First-principles data

La2Te2S (R-3m) was studied in vdW-DF-C09, where its calculated Eg (direct) equals 0.837 eV.
wurtzite GaP (P63mc) (+1.5% biaxial strain in the (11-20) plane) was studied in sX-LDA, where its calculated Eg (direct) equals 1.745 eV. When GaP (P63mc) is measured, the band gap is 2.19 eV (nanostructure, film, 10 K, photoluminescence excitation).
Within r2SCAN meta-GGA, AlN (P42/mnm) (+2% biaxial strain in the (110) plane, other dimensions held) is found to have a calculated Eg (direct) of 4.230 eV. As measured, AlN (F-43m) has a smallest direct gap of 5.93 eV (film, spectroscopic ellipsometry).
Within CAM-B3LYP+SOC, InTaF6 (R-3m) is found to have a calculated Eg (direct) of 7.911 eV.
Within HSE06 hybrid DFT, MgNb2O6 (C2/m) is found to have a calculated Eg (direct) of 5.628 eV. Measurements on MgNb2O6 (Pbcn) find an optical gap of 4.2 eV (single crystal, 15 K, optical absorption edge).
Within GW (G0W0@r²SCAN), CdSiS3 (R-3) (in the unit cell of ZnSiS3) is found to have a calculated Eg (direct) of 2.588 eV.
HgCd3S2Se2 (Pmm2) was studied in PBE0, where its calculated Eg (direct) equals 1.813 eV.
Within r²SCAN+SOC, RbInSnBr6 (P312) is found to have a calculated Eg (direct) of 2.564 eV.
CsInS2 (R-3m) was studied in DFT-LDA, where its calculated Eg (direct) equals 1.996 eV.
K3TaS4 (P-43m) was studied in SOGGA, where its calculated Eg (direct) equals 3.316 eV.
Within HSE06 hybrid DFT, Ga3AlP2As2 (Fmm2) is found to have a calculated Eg (direct) of 2.108 eV.
RbKAuAs (Amm2) was studied in WC, where its calculated Eg (direct) equals 0.885 eV.